{"formula": "BeAg2TiSe4", "sg": "I-4, No. 82", "case": "under an applied pressure of 1 GPa", "xc": "CAM-B3LYP", "volume [Å³ per atom]": 23.4}
{"formula": "Sr2CuO3", "sg": "Immm, No. 71", "case": "-1% [001] uniaxial strain", "xc": "HSE06", "volume [Å³ per atom]": 14.4, "experimental value": "unstrained Sr2CuO3 (Immm): volume 14.54 Å³/atom (diffraction)"}
{"formula": "BaGa2SeSTe2", "sg": "Ama2, No. 40", "xc": "PET-MAD-S 1.6 (machine-learned potential)", "volume [Å³ per atom]": 32.1}
{"formula": "zinc-blende HgSe", "case": "(110)-plane biaxial strain: -1%", "xc": "BEEF-vdW", "volume [Å³ per atom]": 31.6, "experimental value": "unstrained HgSe (F-43m): volume 27.98 Å³/atom (diffraction)"}